Simulation summary

Sc4Pt2AuAg (No. 166); MACE-MPA-0 (machine-learned potential); ΔH_f -0.90 eV/atom
HfSeTe, neutral Se vacancy (site 2 of 3) in a sheet, 27-atom cell, from the pure elements; r2SCAN meta-GGA; formation enthalpy 3.87 eV
FeCo20Pd9 (P31m); r2SCAN+rVV10; D(E) averaged from about 0.4 eV below to about 0.4 eV above E_F 0.840 states/eV per atom; spin polarisation near the Fermi level -68.19 %; largest single-site spin moment (m_max) 3.208 Bohr magnetons
Ba3LaO4 (No. 139); SevenNet-l3i5 (machine-learned potential); Hill-averaged shear modulus G_H 25.75 GPa; VRH-averaged elastic modulus E 67.72 GPa; elastic constant C11 116.4 GPa; elastic constant C12 53.92 GPa; elastic constant C13 50.36 GPa; elastic constant C33 56.54 GPa
alpha-cesium antimony chloride (No. 164); DD-r2SCANH; calculated maximum bandgap in the neighbourhood of the Fermi energy 3.918 eV; calculated E_LUMO − E_HOMO 3.918 eV [expt.: optical gap 2.96 eV (powder, absorption edge)]
Hf2Ta2CN3 (No. 164), substitutional Nb impurity at the Ta site, 1 in every 8 substituted; r2SCAN meta-GGA; cell parameter a 3.079 angstrom; c-axis lattice parameter 10.91 angstrom; doped-site bond distance d_avg, averaged over the 6 nearest neighbours 2.249 angstrom; change in average atomic volume 0.094 %
Sr2AgCu3As4 (P-4m2), neutral Cu vacancy (4-fold site), 30-atom cell, from the pure elements; DFT (PBEsol); formation enthalpy 0.48 eV
Hf4ZrC2N3 (I4mm); PET-OMat-S (machine-learned potential); Hill-averaged shear modulus G_H 157.4 GPa; VRH-averaged elastic modulus E 385.4 GPa; elastic constant C11 438.0 GPa; elastic constant C12 163.7 GPa; elastic constant C13 101.0 GPa; elastic constant C33 487.3 GPa
TaRhCu4 (F-43m), Fe substituting for Rh, 1 in 4; r2SCAN+rVV10; energy of substitution 1.71 eV
Nb2W5 (No. 166), (0001) surface, slab thickness = 19.3 Å; DFT (PBEsol); surface formation energy 3.74 J/m^2
Ag4In5 (No. 12), (100) surface, slab thickness = 10.0 Å; PET-OMat-S (machine-learned potential); surface formation energy 0.45 J/m^2
SrRh5P2 (Immm); PET-OMat-S (machine-learned potential); Hill-averaged shear modulus G_H 60.12 GPa; VRH-averaged elastic modulus E 159.1 GPa; polycrystalline Poisson's ratio ν (Hill average) 0.323; speed of sound (longitudinal, polycrystalline) 5.179 km s⁻¹; polycrystalline shear wave velocity 2.648 km s⁻¹; Debye temperature from elastic constants 349.9 K
CeHg (Pm-3m); HSE06 hybrid DFT; calculated energy band gap 0.00 eV
In6GaP4As3 (No. 8), substitutional Sn impurity at the As site (next to 4 In), 1 in every 9 substituted; DFT (PBEsol); energy of substitution 1.37 eV
ordered YAs0.75Sb0.25 (No. 65), neutral missing Y atom (next to 5 As and 1 Sb), 32-atom host supercell; r2SCAN meta-GGA; average outward displacement of the defect's nearest neighbors 0.035 angstrom; maximum host-atom displacement 0.228 angstrom
Cd2ZnTe3 (P1), neutral Cu interstitial, 36-atom cell; r2SCAN meta-GGA; maximum host-atom displacement 0.121 angstrom
CdHg4Se2Te3 (No. 119), (100) surface, slab thickness = 9.0 Å; HSEsol; VBM depth below vacuum 5.61 eV
MgScZnIn (No. 216); PET-OMat-S (machine-learned potential); Hill-averaged shear modulus G_H 20.85 GPa; VRH-averaged elastic modulus E 55.65 GPa; elastic constant C11 67.11 GPa; elastic constant C12 50.47 GPa; elastic constant C44 37.88 GPa; polycrystalline Poisson's ratio ν (Hill average) 0.334
CoPt2Ni9 (No. 164); HSE06 hybrid DFT; magnetic moment 0.97 μ_B/atom
Mg2Pd4AuBi (No. 166); r2SCAN+SOC; calculated energy band gap 0.00 eV
FePtCu2 (No. 119); r2SCAN meta-GGA; cell parameter a 3.762 angstrom; c-axis lattice parameter 7.227 angstrom
KV5S8 (No. 12), neutral missing vanadium atom (site 2 of 3), 28-atom host supercell; DFT (PBEsol); average outward displacement of the defect's nearest neighbors -0.054 angstrom; maximum host-atom displacement 0.193 angstrom
BaSc4Al5 (No. 123), (101) surface, slab thickness = 13.6 Å; r2SCAN+rVV10; WF 3.28 eV
magnesium germanium phosphide (No. 122), substitutional Rh impurity at the Ge site, 1 in every 8 substituted; PBEsol+SOC; total spin moment per cell 0.976 Bohr magnetons; largest single-site spin moment (m_max) 0.259 Bohr magnetons; highest atom-resolved orbital moment m_L in absolute value 0.008 Bohr magnetons